Ag2Li2ZrO4 [C2/m] by RS-DDH => theoretical band-gap energy 2.85 eV
Li3As [Pm-3n], in the Li3P lattice by DFT-r2SCAN => theoretical band-gap energy 1.33 eV
PtP2 [Pa-3], in the PtAs2 lattice by DFT-PBEsol => theoretical band-gap energy 0.42 eV
In3Al2P3As2 [Imm2], in the In3Ga2P3As2 lattice by r2SCAN+rVV10 => theoretical band-gap energy 1.52 eV
1T-NbTe2 [P-3m1], -1.5% [1-100] uniaxial strain, lateral dimensions fixed by SCAN => theoretical band-gap energy 0.00 eV [experimental value: unstrained NbTe2 (phase not stated): band gap 0 eV (metallic, no gap)]
Li2MgHgF6 [R3], under uniaxial strain of +1% in the [0001] direction by optB88-vdW => theoretical band-gap energy 3.05 eV
Ru2GaAl [Fm-3m], on the lattice of Co2GaAl by MGGAC => theoretical band-gap energy 0.00 eV
Be5Ti [P6/mmm], in the Be5Hf lattice by rSCAN => theoretical band-gap energy 0.00 eV
RbBrF [I4/mmm] by DFT-HSE06 => theoretical band-gap energy 3.66 eV
MgC2 [P4_2/mnm] by DD-r2SCANH => theoretical band-gap energy 4.69 eV
HfO2 [Pa-3] by DFT-HSE06 => theoretical band-gap energy 5.55 eV [experimental value: HfO2 (phase not stated): band gap 5.6 eV]
Li2O [P4_2/mnm], under uniaxial strain of +1.5% in the [100] direction by DFT-HSE06 => theoretical band-gap energy 5.20 eV [experimental value: unstrained Li2O (Fm-3m): optical gap 6.6 eV (optical absorption)]
Ni3CuSi2 [P6/mmm] by DFT-HSE06 => theoretical band-gap energy 0.00 eV
Al3BP4 [Pmm2] by SCAN => theoretical band-gap energy 1.30 eV
CsRbK2Au2Sb2 [Pm], -1.5% biaxial strain in the (001) plane, other dimensions held by vdW-DF3-opt1 => theoretical band-gap energy 1.02 eV
Sc3SbS3 [Cm] by DFT-HSE06 => theoretical band-gap energy 1.61 eV
RhPt2Sn [P4/mmm] by rev-vdW-DF2 => theoretical band-gap energy 0.00 eV
Ca3ZnO [Pm-3m] by DFT (LDA) => theoretical band-gap energy 0.00 eV
InGa3BSb5 [R3m] by HSE03 => theoretical band-gap energy 0.00 eV
Zn2HgPI3 [Pm] by r2SCAN0 => theoretical band-gap energy 3.39 eV
BeZn3S3Te [P3m1] by DFT-HSE06 => theoretical band-gap energy 1.29 eV
NiCu5 [C2/m] by DFT (LDA) => theoretical band-gap energy 0.00 eV
CsKGe2F6 [Pm] by DFT-HSE06 => theoretical band-gap energy 4.67 eV
NaMgSb [F-43m] by DFT (LDA) => theoretical band-gap energy 1.22 eV
LiVCoAl [F-43m], biaxially strained by -1.2% in the (001) plane by DFT-HSE06 => theoretical band-gap energy 0.84 eV
Na2CaGeCl6 [R3], at p = 0.5 GPa by DFT (LDA) => theoretical band-gap energy 3.89 eV
Zn6S2TeSe3 [P1], +1.5% uniaxial strain along [001], other dimensions held by DFT-HSE06 => theoretical band-gap energy 2.37 eV
3R-MoS2 [R3m] by LDA (VWN) => theoretical band-gap energy 0.87 eV
SrPb2SnTe4 [P2/m] by DFT-HSE06 => theoretical band-gap energy 0.99 eV
Li2GeSe2Te [Imm2] by DFT-HSE06 => theoretical band-gap energy 1.84 eV
Zn2GaAl3O8 [R-3m] by BLYP+U => theoretical band-gap energy 4.12 eV
ZnHfS2O [Cc] by DFT-r2SCAN => theoretical band-gap energy 1.65 eV